First-principles data

CsMoP2Te7 [C2] was studied in r2SCAN, where its formation energy per atom equals -0.15 eV/atom. Within r2SCAN, BiLi3O3 [R-3, rhombohedral] is found to have a formation energy per atom of -1.75 eV/atom. BLiO4Si [I-4, tetragonal] was studied in r2SCAN, where its B_0 equals 102 GPa, its shear modulus G equals 77 GPa and its E equals 184 GPa. CrCs2Mn2Se4 [Ibam, orthorhombic] was studied in r2SCAN, where its total magnetic moment per atom equals 0.00 Bohr magnetons per atom. Within PBE, LaIr3Si2 [Imma] is found to have a formation energy per atom of -0.95 eV/atom. Within r2SCAN+rVV10, Ge2Mn4Ni2Y [I4/mmm, tetragonal] is found to have an atomic volume of 15.6 Å^3/atom. In experiments on O3Tl2 (avicennite, Ia-3), the band gap is 1.6 eV. Within HSE06, O3Tl2 [P2_1, monoclinic] is found to have a calculated VBM–CBM gap of 0.22 eV. Within r2SCAN+D4, Cl5OP [P2_1/m, monoclinic] is found to have a formation energy per atom of -0.94 eV/atom. Within r2SCAN+rVV10, In2Te4Zn [R3m, rhombohedral] is found to have an atomic volume of 32.2 Å^3/atom. Experimentally, AlCu2Ti (Fm-3m) has a volume of 13.66 Å³/atom (diffraction). L21 AlCu2Ti was studied in r2SCAN, where its atomic volume equals 13.4 Å^3/atom. Within r2SCAN+rVV10, NaO6Ti2V [P2_1/m, monoclinic] is found to have an atomic volume of 12.4 Å^3/atom. La2NaPS2 [P-3m1, trigonal] (compare: mixture) was studied in PBEsol against the same mixture, where its formation energy with respect to competing phases (PBEsol) equals 4 meV atom⁻¹. Ac2BrGdO4 [P4/mmm, tetragonal] was studied in r2SCAN+rVV10, where its calculated smallest valence-to-conduction band separation at the same k-point equals 3.21 eV. Measurements on CuGeO3 (Pmma) find a density of 5.11 g/cm³. CuGeO3 [P21/c] was studied in r2SCAN, where its calculated density equals 5.99 g/cm³, its formation energy ΔE_cp relative to the most competing phases equals 76 meV atom⁻¹ and its crystal binding energy relative to isolated atoms equals 4.58 eV/atom. Within r2SCAN+rVV10, Pb2MnNbO6 [Cm] is found to have a maximum on-site magnetic moment of 3.18 Bohr magnetons, a net magnetization of 0.00 T and an energy by which FM order is favored over the best competing order of -13 meV per magnetic atom. F6LuNaRb2 [P2_1/c, monoclinic] was studied in HSE06, where its formation energy per atom equals -3.40 eV/atom. CrKSe [P4/nmm, tetragonal] was studied in r2SCAN+rVV10, where its formation energy per atom equals -0.74 eV/atom. Co2Na3O4 [C2/c, monoclinic] was studied in r2SCAN, where its maximum on-site magnetic moment equals 2.50 Bohr magnetons, its net magnetization equals 0.00 T and its energy by which FM order is favored over the best competing order equals -102 meV per magnetic atom. C15 Mn2Zr [Fd-3m, cubic] (NSP calculation) was studied in PBE, where its calculated density equals 7.81 g/cm³, its crystal binding energy relative to isolated atoms equals 4.82 eV/atom and its N(E_F) equals 2.12 per eV per atom. AlF5Fe [C2/c, monoclinic] was studied in r2SCAN+U, where its formation energy per atom equals -3.29 eV/atom. Within r2SCAN+U, CaFeMo2O8 [P2] is found to have a total magnetic moment per atom of 0.00 Bohr magnetons per atom. Within HSE06, Al3Mg3N5 [R3m, rhombohedral] is found to have a calculated VBM–CBM gap of 3.39 eV. Within PBE, Cl6CoK2 [Fm-3m, cubic] is found to have a calculated density of 2.46 g/cm³, a formation energy ΔE_cp relative to the most competing phases of -12 meV atom⁻¹, a crystal binding energy relative to isolated atoms of 2.90 eV/atom and a N(E_F) of 0.64 per eV per atom. AgCd2CsTe3 [P4_2/mmc, tetragonal] was studied in HSE06, where its calculated smallest valence-to-conduction band separation at the same k-point equals 0.91 eV.